First-principles data

Pb2Ti3O8 in C2/m by SCAN0 -> computed Eg^dir 4.113 eV
ordered Mg0.2Cd0.8Te in R3m, +2.25% uniaxial strain along [1-100], other dimensions held by HSEsol+SOC -> computed Eg^dir 1.212 eV
zinc-blende cadmium(II) sulfide in F-43m, +4.5% shear strain between [110] and [001] by WC -> computed Eg^dir 0.830 eV [experiment: unstrained CdS (zincblende, F-43m): band gap 2.4 eV (300 K, direct)]
Ba2SrCl6 in P-62m, +1.5% shear strain between [1-100] and [0001] by r2SCAN+D3(BJ)-ATM -> computed Eg^dir 4.884 eV
Ag2CdI4 in I-42m, +2.4% biaxial strain in the (100) plane, other dimensions held by DFT-HSE06 -> computed Eg^dir 2.951 eV, strain energy 3.188 meV/atom, mean in-plane stress (negative in compression) 0.512 GPa
NaAlS2 in P-3m1 by DFT (LDA) -> computed Eg^dir 3.087 eV
ordered Mg0.5Cd0.5Se0.25Te0.75 in Fmm2 by DFT-HSE06 -> computed Eg^dir 2.245 eV
ordered AlP0.5Sb0.5 in R3m, at 1 GPa by DFT-HSE06 -> computed Eg^dir 1.248 eV
LiC2HO2 in P-1, +3% uniaxial strain along [100] by DFT-HSE06 (remark: doubtful: the step to a band edge, which was taken from another method's bands, may not hold here) -> computed Eg^dir 4.718 eV
copper indium sulfide in P-4m2, on the lattice of CuInSe2 by mTASK -> computed Eg^dir 0.431 eV [experiment: unstrained CuInS2 (chalcopyrite, I-42d): band gap 1.5 eV (298 K)]
CaSnO3 in R-3 by DFT-HSE06 -> computed Eg^dir 5.112 eV
AlInGa2As3Sb in Amm2, +3% biaxial strain in the (001) plane by TASK -> computed Eg^dir 0.507 eV
Mg3BN3 in P63/mmc by RS-DDH -> computed Eg^dir 3.239 eV
ordered In0.75Ga0.25As in P-4m2, +1.5% biaxial strain in the (110) plane by DFT-HSE06 -> computed Eg^dir 0.362 eV [experiment: unstrained In0.75Ga0.25As (alloy, F-43m): band gap 0.57 eV (12 K, band-to-band photoluminescence peak)]
cesium trichlorostannate in I4/mcm, on the lattice of CsSnBr3 by WC -> computed Eg^dir 1.357 eV [experiment: unstrained CsSnCl3 (cubic perovskite, Pm-3m): band gap 2.83 eV (powder, 300 K, UV-visible diffuse reflectance)]
ordered In0.25Ga0.25Al0.5P in Amm2, +1% biaxial strain in the (001) plane, other dimensions held by DFT-PBEsol -> computed Eg^dir 1.258 eV
boron monoselenide in P-3m1 by CAM-B3LYP -> computed Eg^dir 7.049 eV
MgCdHgTe3 in P-4m2 by DFT-PBEsol -> computed Eg^dir 0.572 eV
MgGeS2 in R-3m by DFT-r2SCAN -> computed Eg^dir 1.625 eV
GaB2N2P in I-4m2, -1.5% biaxial strain in the (110) plane, other dimensions held by DD-r2SCANH -> computed Eg^dir 1.993 eV
ordered Ta0.5Nb0.5OBr2I in Cm, +1.6% uniaxial strain along [001], other dimensions held by HSE06+D3(BJ) -> computed Eg^dir 1.814 eV
chalcopyrite MgSiAs2 in I-42d by PBE0 -> computed Eg^dir 2.465 eV [experiment: optical gap 1.83 eV (at an unstated temperature)]
aluminum monoxycarbide in I-42d, +1% uniaxial strain along [100] by DFT-HSE06 -> computed Eg^dir 3.265 eV
table salt, +0.8% biaxial strain in the (110) plane by DFT-r2SCAN -> computed Eg^dir 5.970 eV [experiment: unstrained NaCl (cubic, Fm-3m): band gap 8.8 eV]
Cs2SnHgBr6 in R-3, +2.4% biaxial strain in the (0001) plane by SCAN -> computed Eg^dir 1.262 eV
ordered Ga0.5Al0.5BAs2 in Cm, on the lattice of GaAlB2P4 by TASK -> computed Eg^dir 1.303 eV
MgMoN2 in P63/mmc, +1% uniaxial strain along [0001] by DD-r2SCANH -> computed Eg^dir 2.292 eV
Sc2O3 in P63/mmc by DFT-HSE06 -> computed Eg^dir 4.899 eV [experiment: Sc2O3 (bixbyite, Ia-3): band gap 6.3 eV]
Hg2Zn3S5 in R3m, +2% uniaxial strain along [11-20] by DFT-HSE06 -> computed Eg^dir 1.536 eV, strain energy 1.815 meV/atom, uniaxial stress σ (positive in tension) 1.300 GPa
Mg4Zn4S5Se3 in P3m1 by DFT-HSE06 -> computed Eg^dir 2.814 eV
hafnium disulphide in Pbca by revM06 -> computed Eg^dir 3.674 eV
B7P2Bi3Sb2 in R3m, at 7.5 GPa by DFT-HSE06 -> computed Eg^dir 1.002 eV